Simulation summary

A sheet of InSbSe in Pm (4 layers) was studied in r²SCAN+D3(BJ) (remark: doubtful: the gap is so narrow that the bands may be inverted), where its hole effective mass (harmonic mean over directions) equals 1.566 m₀. Si substituting for Pd in B2 MnPd in Pm-3m (1 in 16) was studied in r2SCAN meta-GGA, where its cell parameter a equals 3.105 Å, its average distance from the dopant site to its 8 nearest neighbors equals 2.669 Å and its ΔV_atom/V_atom equals -0.339 %. PtRhSr6 in P-31c, no. 163 was studied in TM, where its mean density of states in a window of roughly ±0.4 eV centred on EF equals 0.651 states/eV per atom. Within HSEsol, the (001) surface of Al4NiSc2Ge2 in I4/mmm, no. 139 (thickness t = 9.3 Å) is found to have a theoretical band gap of 0.00 eV. The (100) surface of CaSrGe in P4/nmm, no. 129 (thickness t = 12.2 Å) was studied in MACE-MPA-0 (machine-learned potential), where its specific surface energy equals 0.54 J/m². Iron replacing manganese (Fe_Mn) (4-fold site) in NiMn5S8 in I-4m2, no. 119 (on 1 of 10 sublattice sites) was studied in optPBE-vdW, where its mean density of states in a window of roughly ±0.4 eV centred on EF equals 0.585 states/eV per atom, its electron spin polarization in an energy window around EF equals -20.89 %, its total spin moment per cell equals 12.36 μ_B and its largest atomic spin magnetic moment equals 3.269 μ_B. The (100) surface of KNaSmTaO5 in P4/nmm (5.7 Å film) was studied in HSE12, where its largest atomic spin magnetic moment equals 4.867 μ_B. Within r²SCAN+D3(BJ)-ATM, tantalum replacing osmium (Ta_Os) in OsRb2F2Br4 in C2/m, no. 12 (on 1 of 4 sublattice sites) (remark: doubtful: it includes the strain energy of another functional's geometry) is found to have a ΔE_sub of -5.08 eV. Within r2SCAN meta-GGA, AuAg3Cs6I2 in C2, no. 5 (remark: doubtful) is found to have a conduction-band effective mass of 0.76 m₀. Within BEEF-vdW, the (10-10) surface of MnTl2GeCl6 in R-3, no. 148 (thickness t = 8.3 Å) (remark: not the ground state; doubtful: it includes the strain energy of another functional's geometry) is found to have a specific surface energy of 0.07 J/m². A neutral missing ruthenium atom (V_Ru) in RuNb3 in P4/mmm, no. 123 (32-atom supercell) was studied in HSE06 hybrid DFT, where its mean density of states in a window of roughly ±0.4 eV centred on EF equals 0.554 states/eV per atom. Pt2La2Ca in P4/mbm, no. 127 was studied in PET-MAD-S 1.6 (machine-learned potential), where its average volume per atom equals 26.3 Å³/atom. A (010) film of TiPd (about 11 Å thick (on the ordered crystal's own axes), with Ni for the outermost Pd) was studied in HISS, where its mean density of states in a window of roughly ±0.2 eV centred on EF equals 0.697 states/eV per atom. ZrHg in P4/mmm was studied in DFT-LDA, where its average volume per atom equals 19.9 Å³/atom. In the lab, it shows a volume of 20.65 Å³/atom (diffraction). Within DFT (PBEsol), a neutral Pb vacancy (site 1 of 5) in Pb5Sn2Se6Te in P1 (28-atom cell) is found to have an average outward movement of the atoms coordinating the defect site of 0.088 Å and a largest displacement magnitude among host-lattice atoms of 0.284 Å. Within r²SCAN+D3(BJ), NaK7O4 in Imm2, no. 44 (remark: doubtful) is found to have a hole effective mass (harmonic mean over directions) of 4.741 m₀. Within MACE-MPA-0 (machine-learned potential), CuThAsO in P4/nmm, no. 129 (remark: without LO-TO splitting) is found to have an ω_max(Γ) of 387 cm^-1. Within MACE-MPA-0 (machine-learned potential), the (101) surface of Cu4AuY5 in P4/mmm, no. 123 (thickness t = 10.2 Å) is found to have a specific surface energy of 1.16 J/m². Within r2SCAN meta-GGA, a neutral missing aluminum atom (Va_Al) in AlV3Zr2 in R-3m, no. 166 (24-atom supercell) is found to have a mean density of states in a window of roughly ±0.4 eV centred on EF of 1.555 states/eV per atom. Within SevenNet-0 (machine-learned potential), molybdenum replacing hafnium (Mo_Hf) (site 3 of 5) in ZrHf5C3N3 in P3m1, no. 156 (on 1 of 15 sublattice sites) is found to have a ΔE_sub of 2.09 eV. The (11-20) surface of AlCaAsO in P6_3mc, no. 186 (thickness t = 3.9 Å) was studied in DFT (PBEsol), where its electron affinity χ equals 2.62 eV. A film, in (0001) orientation, of Ge3N4 (approximately 8 Å thick, with As on the outermost N sites) was studied in DFT-LDA, where its valence band maximum below the vacuum level equals 5.66 eV. Within r2SCAN meta-GGA, IrTbSi3 in I4mm, no. 107 is found to have a mean density of states in a window of roughly ±0.4 eV centred on EF of 0.628 states/eV per atom, an electron spin polarization in an energy window around EF of -57.56 % and a largest atomic spin magnetic moment of 5.949 μ_B. Within r2SCAN meta-GGA, the (110) surface of Al4Ru5Cr in P4/mmm, no. 123 (thickness t = 4.2 Å) (remark: doubtful) is found to have a mean nearest-neighbor separation of 2.526 Å, a film thickness t from the outermost nuclear positions of 2.391 Å and a shortest interatomic distance of 2.515 Å. Within DD-RSH-CAM, a neutral C vacancy in Al2CO in P-4m2 (32-atom cell) (remark: doubtful) is found to have a theoretical widest band gap in the vicinity of the Fermi level of 0.893 eV. Sn substituting for In (site 1 of 3) in PdIn6 in P4/mmm (1 in 24) was studied in DFT (PBEsol), where its mean density of states in a window of roughly ±0.4 eV centred on EF equals 0.475 states/eV per atom. Within mBEEF, cadmium replacing magnesium (Cd_Mg) in double perovskite La2MgGeO6 (on 1 of 4 sublattice sites) (remark: doubtful: it includes the strain energy of another functional's geometry) is found to have a ΔE_sub of 4.67 eV. AuFeSr2O6 in R-3, no. 148 was studied in r2SCAN meta-GGA (remark: not the ground state), where its cell parameter a equals 5.626 Å and its unit cell dimension c equals 13.47 Å. Within r²SCAN+rVV10, phosphorus replacing germanium (P_Ge) in Sc2GeTe in P6_3/mmc, no. 194 (on 1 of 8 sublattice sites) (remark: doubtful: it includes the strain energy of another functional's geometry) is found to have a ΔE_sub of -1.70 eV. The (11-20) surface of Cu2Ni3Ru2 in R-3m, no. 166 (thickness t = 6.5 Å) was studied in r²SCAN+rVV10, where its mean density of states in a window of roughly ±0.2 eV centred on EF equals 0.964 states/eV per atom, its electron spin polarization in an energy window around EF equals -42.76 % and its largest atomic spin magnetic moment equals 0.916 μ_B. Within BLYP, the (110) surface of ZnAuTi4 in P4/mmm, no. 123 (thickness t = 4.2 Å) is found to have a WF of 3.03 eV. V4N3 in I4/mmm, no. 139 was studied in vdW-DF3-opt1 (remark: doubtful: it includes the strain energy of another functional's geometry), where its formation energy equals -1.25 eV per atom.